Calculated properties

[HSE06 hybrid DFT] GeSi in P2₁, #4: computed band gap E_g = 0.99 eV [experiment: Si0.5Ge0.5 (alloy, amorphous): optical gap 1.45 eV (film, hydrogenated a-Si,Ge:H, about 50 at.% Ge, glow discharge, Tauc plot)]
[r2SCAN meta-GGA] ZnBe3Se4 in I-42m: computed band gap E_g = 3.15 eV
[r2SCAN+rVV10] Ni₄IrCu₉Ga₂ in Cmmm, #65: computed band gap E_g = 0.00 eV
[HSE06 hybrid DFT] TlScSiS₄ in C2/m, #12: computed band gap E_g = 2.89 eV
[HSE06 hybrid DFT] CsScS2 in C2/c: computed band gap E_g = 3.82 eV
[HSE06 hybrid DFT] Mg₄SnGe₁₁Se₂₄ in R3, #146: computed band gap E_g = 0.71 eV
[r2SCAN meta-GGA] Mg₄CdO₅ in I4/m, #87: computed band gap E_g = 3.11 eV
[HSE06 hybrid DFT] InTeS in P21/c: computed band gap E_g = 0.49 eV
[HSE06+D3] BaSnS₂ in P2₁/c, #14: computed band gap E_g = 2.18 eV [experiment: band gap 2.4 eV (monoclinic)]
[r2SCAN+rVV10] Al₂Cr₂O₉ in P3̄m1, #164: computed band gap E_g = 2.39 eV
[HSE06 hybrid DFT] Na₄P₂Se₆ in P1̄, #2: computed band gap E_g = 2.74 eV
[r2SCAN meta-GGA] BN in F4̄3m, #216: computed band gap E_g = 4.98 eV [experiment: band gap 6.1 eV (cubic)]
[HSE06 hybrid DFT] CaZr(PO4)2 in Pnma: computed band gap E_g = 6.30 eV
[HSE06 hybrid DFT] CaBePH in P3m1, #156: computed band gap E_g = 1.81 eV
[HSE06 hybrid DFT] Ti₄V₂O₉ in P3̄c1, #165: computed band gap E_g = 1.27 eV
[r2SCAN+rVV10] TiSi₂N₄ in P3̄m1, #164: computed band gap E_g = 0.88 eV
[HSE06 hybrid DFT] CuIn₃Se₅ in Pm, #6: computed band gap E_g = 0.99 eV [experiment: CuIn3Se5 (phase not stated): band gap 1.23 eV]
[r2SCAN meta-GGA] FePt₄Ga₃ in R3, #146: computed band gap E_g = 0.00 eV
[HSEsol] NaTh₂P₃ in Immm, #71: computed band gap E_g = 0.70 eV
[r2SCAN meta-GGA] CaBiReO6 in P-421m: computed band gap E_g = 2.52 eV
[HSEsol] KMg₁₅Zn₁₅GaTe₃₂ in P1, #1: computed band gap E_g = 2.04 eV
[HSE06 hybrid DFT] K₂Y₄(CN₂)₇ in C2/m, #12: computed band gap E_g = 3.61 eV
[HSE06 hybrid DFT] LiInO2 in I41/amd: computed band gap E_g = 3.39 eV [experiment: band gap 4.0 eV (tetragonal, powder, UV-vis diffuse reflectance)]
[HSE06 hybrid DFT] Ba₁₂Sr₄Ca₇Mo₈O₄₅(BO₃) in P1, #1: computed band gap E_g = 1.36 eV